Compound, Symmetry, Theory, Computed band gap [eV], experiment
Rh₃ScH₄, "P4̄3m, no. 215", r²SCAN, 0.00, -
SnBaNa₂S₄, "I4̄2d, no. 122", GW (G₀W₀@r2SCAN), 3.61, band gap 3.27 eV (powder)
Y₄Nb₃O₁₆As, "P2, no. 3", G0W0 with spin-orbit coupling, 5.95, -
UOI₄, "I4/m, no. 87", HSE06, 1.27, -
FeNiAs, P-62m, r²SCAN, 0.00, -
Rb₂Ge₂O₅, "R32, no. 155", HSE06, 4.96, -
Sc₂B₂S, "P6̄m2, no. 187", r²SCAN, 0.00, -
delafossite ScAgO₂, -, GW (G₀W₀@r2SCAN), 3.70, "optical gap 3.8 eV (powder, diffuse reflectance)"
PdFe₂Mn, "Fm3̄m, no. 225", r²SCAN, 0.00, -
MgCs₄P₂, "R3̄m, no. 166", r2SCAN+rVV10, 0.77, -
HfSeIBr, Pnma, r2SCAN+rVV10, 1.06, -
cubic perovskite MgCsF₃, -, HSE06, 9.01, -
YS₂F, "Cmmm, no. 65", r2SCAN+rVV10, 0.18, -
MgBaH₄, "Cmcm, no. 63", HSE06, 3.24, -
rock-salt SnSb, -, r2SCAN+rVV10, 0.00, "SnSb (phase not stated): band gap 0 eV (a metal, no gap)"
SnCaO₃, "R3c, no. 161", DD-r2SCANH with spin-orbit coupling, 5.20, "SnCaO3 (Pnma): band gap 4.4 eV (powder, diffuse reflectance)"
monoclinic NaSbS2, C2/c, G0W0 with spin-orbit coupling, 1.90, "optical gap 1.73 eV (at room temperature, by diffuse reflectance, on a powder)"
KGeTaS5, P1, HSE06, 2.06, -
BaRa₃I₈, "Pm3̄m, no. 221", HSE06, 4.60, -
Na2Tl2SiSe4, P21212, r2SCAN+rVV10, 1.60, -
Cs₂Se₃S₂, "Cmc2₁, no. 36", G0W0 with spin-orbit coupling, 2.20, -
PbBaBr₃Cl, "P2₁/m, no. 11", HSE06, 4.25, -
ordered Cs₀.₅Rb₀.₅SnBr₃, "Amm2, no. 38", HSE06, 1.07, -
Sr3Nb6Si4O26, P31m, r²SCAN, 3.32, -
Sc₂CO, "R3̄m, no. 166", HSE06, 1.98, -
ZnPtC₄N₄, "I4̄m2, no. 119", HSE06, 3.79, -
AlZnCsS₃, "Amm2, no. 38", PBEsol, 2.89, -
NaCs₃HBr₅, "P6₃/m, no. 176", HSE06, 5.50, -
NbNS, "Pmmn, no. 59", evGW0, 1.09, -
YbTh(PO4)2, Pc, r²SCAN, 0.29, -
Sc₂Sr₃O₅Cl₂, "I4/mmm, no. 139", DD-r2SCANH with spin-orbit coupling, 7.19, -
MgBa₂F₆, "I4/mmm, no. 139", HSE06, 8.99, -